Calculations on NaTaN2 (R-3m) (-2.4% biaxial strain in the (11-20) plane) with r²SCAN yield a lattice constant c of 16.48 angstrom, a calculated density of 8.436 g/cm³, an average nearest-neighbor distance of 2.161 angstrom, a minimum distance from N to its nearest neighbors of 2.077 angstrom, a largest N–ligand distance in the first coordination shell of 2.105 angstrom and a strain along the (11-20) plane normal of 0.764 %. Experiment gives unstrained NaTaN2 (R-3m) a = 3.13, c = 17.013 Å (293 K, powder X-ray diffraction).
Calculations on HfTiN2 (R-3m) with r²SCAN (remark: doubtful) yield a lattice constant c of 15.11 angstrom and an average distance from the Hf site to its 6 nearest neighbors of 2.213 angstrom.
With GGA-PBEsol, we obtain for cristobalite-type boron orthophosphate (ε_biax = -1.5% in the (100) plane) a lattice constant c of 6.574 angstrom, a calculated density of 2.829 g/cm³, an average nearest-neighbor distance of 1.476 angstrom, a minimum distance from O to its nearest neighbors of 1.461 angstrom, a largest O–ligand distance in the first coordination shell of 1.540 angstrom and a strain along the (100) plane normal of 0.115 %. As measured, unstrained BPO4 (I-4) has a density of 2.81 g/cm³. As measured, unstrained BPO4 (low-cristobalite, I-4) has c = 6.65 Å.
With GGA-PBEsol, we obtain for hexagonal Au2Ba (P6/mmm) (ε_biax = +0.5% in the (10-10) plane) a lattice constant c of 4.149 angstrom, a calculated density of 10.77 g/cm³, an average nearest-neighbor distance of 2.982 angstrom, a minimum distance from Au to its nearest neighbors of 2.757 angstrom, a largest Au–ligand distance in the first coordination shell of 2.758 angstrom and a strain along the (10-10) plane normal of -0.535 %. Experimentally, unstrained Au2Ba (P6/mmm) has a = 4.804, c = 4.119 Å.
Calculations on tetragonal lead titanium oxide (P4mm) (under 20 GPa pressure) with GGA-PBEsol (remark: doubtful) yield a lattice constant c of 3.822 angstrom. In the lab, PbTiO3 (tetragonal perovskite, P4mm) at ambient pressure shows a = 3.902, c = 4.143 Å.
With GGA-PBEsol, we obtain for BeZnS2 (P-4m2) (+1% uniaxial strain along [100]) a lattice constant c of 5.125 angstrom, a calculated density of 3.459 g/cm³, an average nearest-neighbor distance of 2.170 angstrom, a minimum distance from Be to its nearest neighbors of 2.126 angstrom, a largest Be–ligand distance in the first coordination shell of 2.134 angstrom and an average Poisson strain of -0.260 %.
With GGA-PBEsol, we obtain for hexagonal molybdenum monophosphide (MoP) (P-6m2) (ε_biax = +4.5% in the (10-10) plane) a lattice constant c of 3.316 angstrom, a calculated density of 7.071 g/cm³, an average nearest-neighbor distance of 2.466 angstrom, a minimum distance from Mo to its nearest neighbors of 2.466 angstrom, a largest Mo–ligand distance in the first coordination shell of 2.508 angstrom and a strain along the (10-10) plane normal of -3.400 %. In the lab, unstrained MoP (P-6m2) shows a density of 7.34 g/cm³. In the lab, unstrained MoP (hexagonal, P-6m2) shows a = 3.222, c = 3.191 Å.
With GGA-PBEsol, we obtain for tetragonal Pd2BaP2 (I4/mmm) (remark: doubtful) a lattice constant c of 9.799 angstrom.
With r²SCAN, we obtain for rhombohedral KO3Br (R3m) (ε_biax = +1.2% in the (0001) plane) (remark: doubtful) a lattice constant c of 8.082 angstrom. Experimentally, unstrained KO3Br (R3m) has a = 6.014, c = 8.156 Å.
With GGA-PBEsol, we obtain for γ-MoC (P-6m2) (+0.75% uniaxial strain along [11-20]) a lattice constant c of 2.803 angstrom, a calculated density of 8.788 g/cm³, an average nearest-neighbor distance of 2.180 angstrom, a minimum distance from C to its nearest neighbors of 2.180 angstrom, a largest C–ligand distance in the first coordination shell of 2.185 angstrom and an average Poisson strain of -0.166 %. Experimentally, unstrained MoC (WC type, P-6m2) has a density of 8.774 g/cm³ (298 K, theoretical, from lattice constants). Experimentally, unstrained MoC (γ, P-6m2) has a = 2.898, c = 2.809 Å (x-ray diffraction).
With GGA-PBEsol, we obtain for chalcopyrite-type LiPN2 (-1% uniaxial deformation along [100]) a lattice constant c of 7.306 angstrom, a calculated density of 2.960 g/cm³, an average nearest-neighbor distance of 1.749 angstrom, a minimum distance from Li to its nearest neighbors of 2.070 angstrom, a largest Li–ligand distance in the first coordination shell of 2.070 angstrom and an average Poisson strain of 0.239 %. When unstrained LiPN2 (I-42d) is measured, a = 4.575, c = 7.118 Å (quoted from Schnick and Luecke).
With GGA-PBEsol, we obtain for hcp Cd (P63/mmc) (-0.75% biaxial strain in the (10-10) plane) a lattice constant c of 5.444 angstrom, a calculated density of 9.038 g/cm³, an average nearest-neighbor distance of 2.943 angstrom, a minimum distance from Cd to its nearest neighbors of 2.943 angstrom, a largest Cd–ligand distance in the first coordination shell of 3.223 angstrom and a strain along the (10-10) plane normal of 0.399 %. Experimentally, unstrained Cd (distorted hexagonal, P63/mmc) has a density of 8.65 g/cm³. Experimentally, unstrained Cd (hexagonal, P63/mmc) has a = 2.979, c = 5.619 Å.
With GGA-PBEsol, we obtain for O3-NaRhO2 (R-3m) (+3% biaxial strain in the (11-20) plane) a lattice constant c of 15.74 angstrom, a calculated density of 5.837 g/cm³, an average nearest-neighbor distance of 2.153 angstrom, a minimum distance from Rh to its nearest neighbors of 2.068 angstrom, a largest Rh–ligand distance in the first coordination shell of 2.092 angstrom and a strain along the (11-20) plane normal of -1.770 %. Experiment gives unstrained NaRhO2 (R-3m) a = 3.097, c = 15.527 Å (diffraction).
Calculations on alpha-rhombohedral elemental boron (ε_biax = -0.8% in the (10-10) plane) with GGA-PBEsol yield a lattice constant c of 12.40 angstrom, a calculated density of 2.541 g/cm³, an average nearest-neighbor distance of 1.713 angstrom, a minimum distance from B to its nearest neighbors of 1.655 angstrom, a largest B–ligand distance in the first coordination shell of 1.992 angstrom and a strain along the (10-10) plane normal of 0.272 %. Experimentally, unstrained B (R-3m) has a = 4.907, c = 12.566 Å (X-ray diffraction). Experimentally, unstrained B (phase not stated) has a density of 2.34 g/cm³ (at STP).
Calculations on tetragonal ordered In0.5Al0.5P (P-4m2) (ε_biax = +2.4% in the (100) plane) with GGA-PBEsol yield a lattice constant c of 5.801 angstrom, a calculated density of 3.599 g/cm³, an average nearest-neighbor distance of 2.441 angstrom, a minimum distance from P to its nearest neighbors of 2.396 angstrom, a largest P–ligand distance in the first coordination shell of 2.565 angstrom and a strain along the (100) plane normal of -1.500 %.
With GGA-PBEsol, we obtain for tetragonal Zn2CdSe3 (I-4m2) (remark: doubtful) a lattice constant c of 17.50 angstrom.
With r²SCAN, we obtain for rhombohedral TeS3 (R-3c) (remark: doubtful) a lattice constant c of 13.32 angstrom.
With GGA-PBEsol, we obtain for MgZnO2 (P-4m2) (-1% biaxial strain in the (100) plane) a lattice constant c of 4.436 angstrom, a calculated density of 4.324 g/cm³, an average nearest-neighbor distance of 1.962 angstrom, a minimum distance from Mg to its nearest neighbors of 1.957 angstrom, a largest Mg–ligand distance in the first coordination shell of 1.961 angstrom and a strain along the (100) plane normal of 0.849 %.
With PBE+D3(BJ), we obtain for berndtite (stannic sulfide) (P-3m1) (ε_biax = -0.75% in the (0001) plane) (remark: doubtful: the cell may not be fully relaxed) a lattice constant c of 5.833 angstrom, a calculated density of 4.535 g/cm³ and a strain along the (0001) plane normal of 0.887 %. Measurements on unstrained SnS2 (CdI2 type (C6), P-3m1) find c = 5.899 Å. Measurements on unstrained SnS2 (hexagonal, P-3m1) find a density of 4.5 g/cm³.
Calculations on tetragonal HfSiC2 (P-4m2) (-3% uniaxial deformation along [100]) with GGA-PBEsol yield a lattice constant c of 4.858 angstrom, a calculated density of 7.532 g/cm³, an average nearest-neighbor distance of 1.972 angstrom, a minimum distance from C to its nearest neighbors of 1.911 angstrom, a largest C–ligand distance in the first coordination shell of 2.133 angstrom and an average Poisson strain of 0.674 %.
With GGA-PBEsol, we obtain for tetragonal B3N2As (I-4m2) (-1% uniaxial deformation along [100]) a lattice constant c of 12.17 angstrom, a calculated density of 4.648 g/cm³, an average nearest-neighbor distance of 1.691 angstrom, a minimum distance from As to its nearest neighbors of 1.951 angstrom, a largest As–ligand distance in the first coordination shell of 1.957 angstrom and an average Poisson strain of 0.148 %.
Calculations on beta-cristobalite SiO2 (I-42d) (-3% biaxial strain in the (001) plane) with r²SCAN (remark: doubtful) yield a lattice constant c of 7.406 angstrom and a strain along the (001) plane normal of 1.113 %. In experiments on unstrained SiO2 (β-cristobalite, I-42d), a = 5.07, c = 7.17 Å.
Calculations on tetragonal AlBAs2 (P-4m2) (+0.5% uniaxial deformation along [100]) with GGA-PBEsol yield a lattice constant c of 5.414 angstrom, a calculated density of 4.306 g/cm³, an average nearest-neighbor distance of 2.217 angstrom, a minimum distance from Al to its nearest neighbors of 2.404 angstrom, a largest Al–ligand distance in the first coordination shell of 2.407 angstrom and an average Poisson strain of -0.090 %.
With GGA-PBEsol, we obtain for 2H-SiC (P63mc) (-0.75% biaxial strain in the (10-10) plane) a lattice constant c of 5.013 angstrom, a calculated density of 3.255 g/cm³, an average nearest-neighbor distance of 1.876 angstrom, a minimum distance from C to its nearest neighbors of 1.876 angstrom, a largest C–ligand distance in the first coordination shell of 1.887 angstrom and a strain along the (10-10) plane normal of 0.254 %. As measured, unstrained SiC (2H wurtzite, P63mc) has a = 3.079, c = 5.053 Å (single crystal, X-ray diffraction) and a density of 3.2 g/cm³ (single crystal, X-ray density, X-ray diffraction).